According to r2SCAN, half-Heusler ScPtSb has a calculated E_gap of 0.76 eV.
According to HSE06, Li2RaSiSe4 [I-42m] has a calculated E_gap of 3.00 eV.
At the PBEsol level, L12 TiCo3 [Pm-3m] shows a calculated E_gap of 0.00 eV.
At the B3LYP level, CsKAuP [P2_1/m] shows a calculated E_gap of 1.80 eV.
As measured, unstrained BN (P-6m2) has an optical gap of 6.04 eV (deep-UV cryogenic micro-photoluminescence of the exciton). At the SCAN+rVV10 level, BN [P-6m2] (uniaxial strain ε = +0.5% along [0001]) shows a calculated E_gap of 4.83 eV.
At the LDA (VWN) level, CsClF [I4/mmm] shows a calculated E_gap of 3.02 eV.
At the evGW0@PBEsol level, BaBi2O4 [Cmcm] shows a calculated E_gap of 1.64 eV.
At the r2SCAN+D3(BJ) level, Sn3S5Se [P31m] (-0.75% equibiaxial strain in (0001)) shows a calculated E_gap of 1.65 eV.